First-principles data

Task: estimate the PET-OMAD-S (machine-learned potential) result for wurtzite GaP.
Answer: bulk modulus K 77 GPa
When GaP (F-43m) is measured, the bulk modulus is 88.7 GPa.

Task: estimate the HSE12s result for CaTaIr2Al (I-4m2) (on the lattice of CaZrIr2Al).
Answer: average DOS within approximately ±0.2 eV of the Fermi level 0.502 states/eV per atom